First-principles data

[DFT-PBE] Ga2NbScSb2 [Amm2], (010) slab, 5.9 Å film: vacuum work function = 4.15 eV
[DFT-PBE] GaPt, (110)-oriented film, about 10 Å thick, with Mg for the outermost Ga: vacuum work function = 3.77 eV
[PW91] B2 CoHf [Pm-3m], (110) slab, 4.5 Å film: vacuum work function = 3.47 eV
[DFT-PBEsol] pyrite-type PtBi2 [Pa-3], (001) surface, 13.4 Å film: vacuum work function = 4.15 eV
[DFT-PBEsol] Fe [Fm-3m], (001) slab, 13.6 Å film (remark: doubtful): vacuum work function = 4.89 eV [lab value: Fe (bcc, Im-3m): work function = 4.68 eV (single crystal, (001) face)]
[DFT-PBE] NiCoGeSi [Pmn2_1], (010) slab, 15.8 Å film: vacuum work function = 4.68 eV
[DFT (LDA)] GaAuLi2 [F-43m], (110) slab, 4.4 Å film: vacuum work function = 3.09 eV
[DFT-PBEsol] TiMo [Cmmm], (010) surface, 7.0 Å film: vacuum work function = 4.27 eV
[PBE+D3(BJ)] MoTaSe4 [Pmmn], atomically thin sheet, 2 layers: vacuum work function = 5.43 eV
[AM05] SrCa [P4/mmm], (110) surface, 17.3 Å film: vacuum work function = 2.53 eV
[DFT (LDA)] Hg2K [Imma], (110) slab, 6.5 Å film (remark: doubtful): vacuum work function = 3.06 eV
[optB88-vdW] ZrHf2C3 [P-3m1], (10-10) slab, 11.3 Å film: vacuum work function = 4.14 eV
[r2SCAN+rVV10] ReSi [P2_13], (001) slab, 7.1 Å film: vacuum work function = 4.67 eV
[r2SCAN+D3(BJ)-ATM] NbSe2 [P63/mmc], sheet, 2 layers: vacuum work function = 5.73 eV [lab value: NbSe2 (P63/mmc): work function = 5.9 eV]
[DFT-r2SCAN] Ni2MnGe2 [Cmcm], (001) slab, 4.8 Å film (remark: doubtful): vacuum work function = 5.00 eV
[DFT-PBEsol] Cd3MgO4 [Amm2], (010) slab, 4.3 Å film: vacuum work function = 5.37 eV